Computed values

DFT-PBEsol predicts that Rh substituting for Gd (site 1 of 2) in Gd2O3 (Ia-3) (1 in 16) has a lattice constant a of 10.64 Å, a mean distance from the doped site to its 6 nearest neighbours of 2.119 Å and a change in volume per atom of -2.219 %.
DFT (LDA) gives the (010) surface plane of Ga3Al2P4Sb (Imm2) (4.0 Å thin film) an electron affinity of 3.97 eV.
WC predicts that the (010) surface of CsAsH2 (Cm) (5.9 Å film) (remark: doubtful: it includes the strain energy of another functional's geometry) has a surface energy of 0.14 J/m2.
PBEsol+DMFT gives a neutral Pt-on-Pd antisite in Ti2MnPt2PdAl2 (P-4m2) (32-atom cell) a largest lasting moment of a d shell in the paramagnet of 0.464 μB and a largest instantaneous moment of a d shell of 1.948 μB.
DFT-r2SCAN predicts that Ca2SnS3O (Pmc21) has a formation energy of -1.70 eV/atom.
MS0 gives the (110) surface plane of V2MoCr (Fm-3m) (8.4 Å thin film) (remark: doubtful: it includes the strain energy of another functional's geometry) a surface energy of 2.99 J/m2.
DFT-r2SCAN gives the (11-20) surface plane of Zr2Nb2C3 (R-3m) (6.4 Å thin film) a density of states within about 0.2 eV of the Fermi level of 0.670 states/eV per atom.
PBEsol+DMFT gives Y2CoIr2Rh (C2/m) a largest lasting moment of a d shell in the paramagnet of 0.414 μB, a largest instantaneous moment of a d shell of 1.537 μB and a mass enhancement of the quasiparticles of 1.285.
DFT-r2SCAN predicts that MgIn2Se4 (Fd-3m) has a lattice constant a of 11.34 Å.
PBEsol+DMFT predicts that the (110) surface plane of Mn3Au4 (I4/mmm) (7.0 Å thin film) (remark: not the ground state) has a calculated band gap of 0.00 eV.
DFT-PBEsol predicts that the point defect v_Pb^{0} in Zr5Pb3As (P63/mcm) (36-atom simulation cell) has a density of states within about 0.4 eV of the Fermi level of 0.639 states/eV per atom.
DFT-PBEsol predicts that the point defect Zn_Mn in MnFe2Al (Fm-3m) (1/8 substitution) (remark: not the ground state; doubtful: two programs disagree under PBEsol) has a spin polarisation near the Fermi level of 55.87 % and a net spin moment of the cell of 11.95 μB.
DFT-PBEsol gives La7BiSb2N2 (I4/mmm) a formation energy of -1.12 eV/atom.
DFT-HSE06 predicts that Ti4SnN2O (Amm2) has a volume of 11.8 Å³/atom.
r2SCAN+SOC predicts that the (100) surface plane of SrPtCuAs2 (P4/nmm) (8.7 Å thin film) has a work function of 3.93 eV.
OFR2 predicts that the (001) surface plane of Pd2Au (C2/c) (6.9 Å thin film) has a calculated band gap of 0.00 eV.
DFT-HSE06 predicts that Cu2GeSe3 (Cmc21) has a formation energy of -0.35 eV/atom. Measurements on Cu2GeSe3 (Cc) find a formation enthalpy of -173.9 kJ/mol (powder, 298 K, EMF with a solid Cu+ electrolyte).
SevenNet-l3i5 (machine-learned potential) gives the (100) surface plane of HfFe4Ge2 (P42/mnm) (10.4 Å thin film) a surface energy of 1.45 J/m2.
DFT-r2SCAN gives chalcopyrite ZnGeAs2 (I-42d) a lattice constant a of 5.680 Å and a lattice constant c of 11.18 Å. In the lab, ZnGeAs2 (I-42d) shows a = 5.672, c = 11.153 Å (chalcopyrite, 298 K).
DFT-HSE06 predicts that the (010) surface plane of Zn2SnAs3 (Cc) (12.2 Å thin film) has a density of states within about 0.2 eV of the Fermi level of 0.324 states/eV per atom.
DFT-PBEsol predicts that BPSe4 (I-4) has a volume of 22.2 Å³/atom.
DFT-r2SCAN gives the point defect Sb_P (site 2 of 2) in In5P3S3 (Pm) (1/9 substitution) a lattice constant a of 4.134 Å, a lattice constant b of 12.39 Å, a lattice constant c of 5.893 Å, a mean distance from the doped site to its 4 nearest neighbours of 2.751 Å and a change in volume per atom of 2.568 %.
DFT-r2SCAN gives the (11-20) surface plane of VNiGa (P-6m2) (6.1 Å thin film) a work function of 4.80 eV.
r2SCAN+D3(BJ)-ATM gives the point defect Ga_Mo in Cr3Si-type Mo3Al (1/24 substitution) a density of states within about 0.4 eV of the Fermi level of 0.478 states/eV per atom.
HSE12 gives the (100) surface of GdCuGa3 (I4mm) (6.1 Å film) a magnetic moment of 1.45 μB/atom.
DFT-r2SCAN predicts that the (110) surface of Co2ZnGe (P4/mmm) (4.0 Å film) has a work function of 4.59 eV.
HISS gives the (100) surface plane of MnFe2Ni (I4/mmm) (6.9 Å thin film) a calculated band gap of 0.00 eV.
mTASK predicts that the point defect v_P^{0} (site 1 of 4) in Al8P5Sb3 (Amm2) (32-atom simulation cell) has a net spin moment of the cell of 0.998 μB and a largest spin moment on one atom of 0.122 μB.
DFT-r2SCAN predicts that the point defect v_Sr^{0} in SrAuZnSi2 (I-4m2) (25-atom cell, μ_i = μ_i(pure element)) has a formation energy of 3.57 eV.
PET-OMat-S (machine-learned potential) gives the (001) surface plane of SrNi2Ga2 (Fddd) (9.4 Å thin film) a surface energy of 1.23 J/m2.
DFT-r2SCAN predicts that the point defect v_La^{0} in La2ZnCrO6 (R-3) (40-atom simulation cell) has a net spin moment of the cell of 5 μB and a largest spin moment on one atom of 1.623 μB.
DFT-PBEsol predicts that Cs2InCrI6 (Fm-3m) (remark: not the ground state) has a shear modulus (Hill average) of 8.54 GPa, a Young's modulus (Hill average) of 22.09 GPa, an elastic constant C11 of 40.73 GPa, an elastic constant C12 of 6.45 GPa, an elastic constant C44 of 5.14 GPa and a largest spin moment on one atom of 3.076 μB.